* HgSn15S16 in Cmc21: HSE theoretical E_gap 1.36 eV
* ReGa15N16 in I-43m, No. 217: r2SCANh net magnetization 0.00 μ_B/atom
* ThSc9N10 in P4/m, No. 83: r²SCAN surface energy for the energetically favored orientation and termination 0.88 J m⁻², WF of the most easily formed facet in its most stable termination 1.82 eV
* Ti2NaCl6 in C2/m, No. 12: r2SCAN+U shear modulus of elasticity 13 GPa, Young modulus 34 GPa
* ZnBeGe2As4 in Pc, No. 7: PBEsol-1/2 difference between the minimum direct gap and the fundamental gap in PBEsol-1/2 0.15 eV
* Nb6As7 in P-6m2, No. 187: r²SCAN net magnetization 0.00 μ_B/atom
* Ce7O12 in R-3: r²SCAN ρ_calc 6.57 g cm⁻³, energy above the convex hull of competing phases -22 meV/atom, cohesive energy (E_coh) 7.01 eV per atom, density of states at the Fermi level 1.57 per eV per atom
* Zn2PCl in I-42d: HSE theoretical E_gap 2.95 eV
* ScGdN2 in R-3m, No. 166: r²SCAN (remark: the magnetic order is undecided) net magnetization 1.75 μ_B/atom
* Sn7PdBi4Y4O28 in P1, No. 1: r2SCANh mean atomic volume 13.1 Å^3/atom
* Ir3YLa5(001) surface in Cm, No. 8, slab: large: RPBE ΔE_CO* (RPBE) -0.88 eV
* CdAu2 in Cmcm, No. 63: r²SCAN mean atomic volume 18.3 Å^3/atom
* Hg9O2F14 in P-3, No. 147: an optimally tuned hybrid with spin-orbit coupling theoretical E_gap 2.33 eV
* Pd3CaO7 in R-3, No. 148: r2SCAN+rVV10 shear modulus of elasticity 35 GPa, Young modulus 93 GPa
* BeZn4Ca15O20 in P1, No. 1: r2SCANh ρ_calc 3.82 g cm⁻³
* UW23N48 in C222, (010) surface: r²SCAN surface energy σ 1.37 J m⁻²
* Mg4TeSe3 in P-3m1: r2SCAN+rVV10 ρ_calc 4.41 g cm⁻³, energy above the convex hull of competing phases 43 meV/atom, cohesive energy (E_coh) 3.55 eV per atom
* Y3K2BO4N2 in R-3m, No. 166: r2SCAN0 net magnetization 0.00 μ_B/atom
* CoPdN in P4/mmm: r²SCAN mean atomic volume 10.6 Å^3/atom
* Zn4PSeSCl in Pc, No. 7: HSE theoretical E_gap 2.73 eV
* Y6SiTe7 in P-1, No. 2: HSE theoretical E_gap 0.52 eV
* Al3Co4Y5 in Pm, No. 6: r²SCAN heat of formation -0.24 eV per atom
* Lu2Ca2LiNaSi2O8F4 in I4_1/acd, No. 142: an estimate of Ce³⁺'s light (PBEsol ΔSCF and a learned potential's force constants, scaled to measurement) estimated photon energy of 5d → 4f emission from trivalent cerium 2.95 eV
* Sn11AgPd11ScLa12 in Amm2, No. 38: r²SCAN mean atomic volume 24.3 Å^3/atom
* Mn2Nd2Ca2O9 in P321, No. 150: HSE (remark: 4f levels left out) theoretical direct gap E_g^dir 4.18 eV
* ReCaB4 in Pbam, No. 55: r²SCAN shear modulus of elasticity 193 GPa, Young modulus 443 GPa
* zircon-type scandium vanadate in I4_1/amd, No. 141: the study of doping limits (r2SCAN, against HSE06's band edges) E_pin(p-type) − E_VBM 1.45 eV, n-type doping limit (E_CBM − E_F) -0.21 eV
* nickel nitrate(111) surface in Pa-3, No. 205: r2SCAN+U+rVV10 ionization energy 7.98 eV
* Nb2Na7O9 in P-1, No. 2: r²SCAN (remark: the magnetic order is undecided) net magnetization 0.06 μ_B/atom
* Ga2InCu3Ni6 in P-3m1, No. 164: r²SCAN mean atomic volume 11.9 Å^3/atom
* niobium pentoxide in P4_12_12, No. 92: r²SCAN heat of formation -2.89 eV per atom [expt.: Nb2O5 (phase not stated): formation enthalpy -1940 kJ/mol (298 K)]
* Ba7CoV6O21Cl4 in Cmcm: r2SCAN+U (remark: the magnetic order is undecided) largest atomic magnetic moment 2.62 Bohr magnetons, net magnetization 0.05 T, ferromagnetic stabilization energy relative to the lowest competing magnetic order 0.0 meV per magnetic atom